Ba2ScTaO6 (space group P4/mmm) by LAK -> volume per atom 14 A^3/atom
AuBa₂ (space group #225) by r2SCAN+SOC -> volume per atom 41 A^3/atom
AlIrV₆ (space group #200) by HSE06 hybrid DFT -> volume per atom 13 A^3/atom
Sn₂AgAlSr (space group #119) by GGA-PBEsol -> volume per atom 25 A^3/atom
Cs₅H₄F (space group #166) by r2SCAN meta-GGA -> volume per atom 31 A^3/atom
AlIr₂Mo (space group #123) by DFT-LDA -> volume per atom 14 A^3/atom
Ga2AlBP4 (space group R3m), -1.5% biaxial strain in the (11-20) plane by GGA-PBEsol -> volume per atom 18 A^3/atom
AlZn₂LiSe₄ (space group #82) by DFT-LDA -> volume per atom 22 A^3/atom
stannite Cu2ZnGeSe4 (space group I-42m) by PET-MAD-S 1.6 (machine-learned potential) -> volume per atom 22 A^3/atom [experiment: volume 21.73 Å³/atom (diffraction)]
YCsS₂ (space group #166) by GGA-PBEsol -> volume per atom 28 A^3/atom
CoCu₂GeSe₄ (space group #121) by PET-OMat-S (machine-learned potential) -> volume per atom 22 A^3/atom
ordered GaAs₀.₂₅Sb₀.₇₅ (space group #115) by TM -> volume per atom 27 A^3/atom